r2SCAN gives Pb3(B3O7)(NO3) (No. 62) an E_f of -1.73 eV per atom. r2SCAN predicts that gamma-CsPbI3 (No. 62) has an E_f of -1.20 eV per atom. In experiments on CsPbI3 (Pnma), the formation enthalpy is -538.9 kJ/mol, or -1.117 eV/atom (solution calorimetry in DMSO). r2SCAN+rVV10 predicts that L12 FePt3 (Pm-3m) has an E_f of -0.29 eV per atom. Experiment gives it a formation enthalpy of -82.78 kJ/mol, or -0.2145 eV/atom (high-temperature direct synthesis calorimetry). HSE06 gives Tl3CuNb2Se12 (No. 14) (remark: it relaxed far from the starting structure) an E_f of -0.54 eV per atom. r2SCAN+U gives KFeO2 (Pbca) an E_f of -1.80 eV per atom. Measurements on it find a formation enthalpy of -691 kJ/mol (298 K, thermochemical tables). optB88-vdW gives PbCl2-type ThS2 (Pnma) an E_f of -2.19 eV per atom. Experiment gives it a formation enthalpy of -626.3 kJ/mol (298 K). r2SCAN-L predicts that L12 PtCu3 has an E_f of -0.15 eV per atom. As measured, PtCu3 (Pm-3m) has a formation enthalpy of -43.19 kJ/mol (powder, direct synthesis calorimetry). optB86b-vdW predicts that NbMn2 Laves phase has an E_f of -0.19 eV per atom. Experimentally, NbMn2 (P63/mmc) has a formation enthalpy of -45.2 kJ/mol (at 298 K, by drop calorimetry). B3LYP predicts that Ca3Cr2Si3O12 (Ia-3d) has an E_f of -3.09 eV per atom. As measured, it has a formation enthalpy of -6034.6 kJ/mol (uvarovite, 298 K). RPBE predicts that FeSb2O4 (No. 135) has an E_f of -1.06 eV per atom. r2SCAN+rVV10 predicts that NaCl-type YS has an E_f of -2.31 eV per atom. HSE06 predicts that Ta4AlC3 (No. 194) has an E_f of -0.62 eV per atom. SCAN gives Cs2HgCl4 (No. 62) an E_f of -1.66 eV per atom. rVV10 gives perovskite EuTiO3 (No. 221) an E_f of -3.38 eV per atom. PBE gives K2Cd(CN)4 (Fd-3m) an E_f of -0.06 eV per atom. PET-OMat (a learned potential that was trained on PBE), at its own relaxed structure and not DFT's predicts that phenakite-type Li2BeF4 has an E_f of -3.12 eV per atom. Measurements on it find a formation enthalpy of -544.18 kcal/mol (298 K). r2SCAN gives LuNiSi3 (No. 65) an E_f of -0.67 eV per atom. LAK gives Hf3Ge2 (No. 127) an E_f of -0.68 eV per atom. revPBE predicts that B2 ZrCo (No. 221) has an E_f of -0.30 eV per atom. Measurements on ZrCo (Pm-3m) find a formation enthalpy of -71.6 kJ/mol (298 K, direct synthesis calorimetry). BEEF-vdW predicts that YbB6 (Pm-3m) has an E_f of -0.41 eV per atom. r2SCAN predicts that monoclinic Ga2O3 has an E_f of -2.09 eV per atom. Experimentally, it has a formation enthalpy of -1089 kJ/mol (298.15 K). LDA predicts that Ba3Cr2O8 (R-3m) has an E_f of -2.81 eV per atom. r2SCAN predicts that KCu3S2 (No. 12) has an E_f of -0.57 eV per atom. B3LYP predicts that Na2MoO4 (No. 227) has an E_f of -2.27 eV per atom. In the lab, it shows a formation enthalpy of -1468 kJ/mol (298.15 K, solution calorimetry).